Simulation summary

the Y-Pt-Ga compound YPtGa in P-62m, #189 was studied in LDA, where its volume equals 18.6 A^3/atom. Within rigid-ion Morse (force field), ZrGe3O8 in C222 is found to have a volume of 11.2 A^3/atom. Within GFN1-xTB (tight binding), WS₂ (tungsten sulfide) in P2₁/c, #14 (-1% uniaxial deformation along [001]) is found to have a volume of 17.0 A^3/atom. When unstrained WS2 (R3m) is measured, the volume is 17.74 Å³/atom (diffraction). Within PBE, melilite-type CoCa₂Si₂O₇ (AFM, alternating (100) planes) is found to have a volume of 13.1 A^3/atom. Experiment gives CoCa2Si2O7 (P-421m) a volume of 12.89 Å³/atom (297 K, diffraction).